DFT results

TASK gives orthorhombic Al1 N2 Sc1 (Pmmn, #59) (uniaxial ε_[100] = +3%, ε⊥ = 0) a calculated band gap Eg of 1.7 eV.

PBEsol0 gives Ruddlesden-Popper Ba2SnO4 (I4/mmm, #139) a calculated band gap Eg of 5.4 eV.

HISS predicts that tetragonal Ge1 Sn4 Te5 (I4, #79) (+3.38% [100]/[001] shear strain) has a calculated band gap Eg of 0.5 eV.

HSE06 predicts that corundum-type In2S3 (+1% biaxial strain in (10-10), no Poisson relaxation) has a calculated band gap Eg of 1.3 eV. Experiment gives unstrained In2S3 (β, I41/amd) a band gap of 2.0 eV (direct).

r2SCAN gives In3N2As (P63mc) a calculated band gap Eg of 0.0 eV.

HSE03 predicts that La4In2O (I4/mmm) has a calculated band gap Eg of 0.0 eV.

HISS predicts that monoclinic Al5 Ti2 (C2/m, #12) has a calculated band gap Eg of 0.0 eV.

r²SCAN+SOC gives tetragonal Ac1 Br1 S1 (P4/nmm, #129) (-1.2% strain applied along the [001] axis) a calculated band gap Eg of 3.6 eV.

r²SCANh predicts that trigonal Cd1 Cl6 Rh1 Tl1 (P312, #149) has a calculated band gap Eg of 2.9 eV.

revM06 gives chalcopyrite CuInTe2 (under biaxial strain of -1% in the (110) plane) a calculated band gap Eg of 2.5 eV. Experiment gives unstrained CuInTe2 (I-42d) a band gap of 0.95 eV.

PBE0@PBE predicts that alpha-quartz SiO2 has a calculated band gap Eg of 8.4 eV. Measurements on SiO2 (P3121) find a band gap of 9.0 eV (quartz, approximate).

HSE06 predicts that SrPdH6 (R-3m) (on the lattice of SrNiH6) has a calculated band gap Eg of 2.4 eV.

HSE06 predicts that tetragonal Al1 Mg2 Zr2 (I4/mmm, #139) has a calculated band gap Eg of 0.0 eV.

PBEsol predicts that tetragonal N6 Ti1 W1 Zr4 (P4mm, #99) (constrained to the HfZr4TiN6 lattice) has a calculated band gap Eg of 0.0 eV.

DD-r²SCANH predicts that Si2N2O (Cmc21) has a calculated band gap Eg of 8.0 eV.

OFR2 gives hexagonal Ag1 Cu1 Ga2 Ti2 (P-6m2, #187) (under 12 GPa pressure) a calculated band gap Eg of 0.0 eV.

GFN1-xTB (tight binding) predicts that orthorhombic Ge1 Si7 (Amm2, #38) has a calculated band gap Eg of 0.3 eV.

HSE12s predicts that Au3AgBi2 (I4/mmm) has a calculated band gap Eg of 0.0 eV.

HSE06 predicts that rhombohedral Na1 Rh1 S2 (R-3m, #166) has a calculated band gap Eg of 2.0 eV.

B3LYP gives tetragonal Cd1 Mg1 S2 (P-4m2, #115) (-3.6% biaxial strain in (001), no Poisson relaxation) a calculated band gap Eg of 3.7 eV.

GW (G0W0@r²SCAN) gives tetragonal La1 Na1 O4 Sn1 (P4/nmm, #129) a calculated band gap Eg of 4.2 eV.

r2SCAN predicts that Pt2Mo-type VNi2 (Immm, #71) (uniaxial ε_[001] = +3%, ε⊥ = 0) has a calculated band gap Eg of 0.0 eV.

N12-SX predicts that cubic Nb1 O1 Sc3 (Pm-3m, #221) has a calculated band gap Eg of 0.0 eV.

HSE06 gives orthorhombic B3 Nb2 (Imm2, #44) (constrained to the W2B3 lattice) a calculated band gap Eg of 0.0 eV.

HSE06+D3(BJ) predicts that tetragonal F1 N1 S1 (P-421c, #114) (under 2 GPa pressure) has a calculated band gap Eg of 4.8 eV.

GW (G0W0@PBE) predicts that wurtzite CdSe (P63mc, #186) (under 8 GPa pressure) has a calculated band gap Eg of 1.5 eV. In the lab, CdSe (hexagonal, P63mc) at ambient pressure shows a band gap of 1.7 eV.

HSE06 predicts that Ta5NbAs2P4 (P1) has a calculated band gap Eg of 0.0 eV.

DD-RSH-CAM predicts that thortveitite (Sc2Si2O7) (C2/m, #12) has a calculated band gap Eg of 8.7 eV.

optB86b-vdW predicts that rhombohedral Ag2 Cl6 K1 Sb1 (R-3, #148) has a calculated band gap Eg of 3.1 eV.

M06-SX predicts that In2AlP2As (I-4m2) (+0.8% biaxial strain in the (001) plane) has a calculated band gap Eg of 1.8 eV.

PBEsol gives w-BN (P63mc) a calculated band gap Eg of 4.9 eV. Experimentally, BN (hexagonal, P63/mmc) has a band gap of 6.0 eV.

optB86b-vdW predicts that LaPd2Sn (R-3m) has a calculated band gap Eg of 0.0 eV.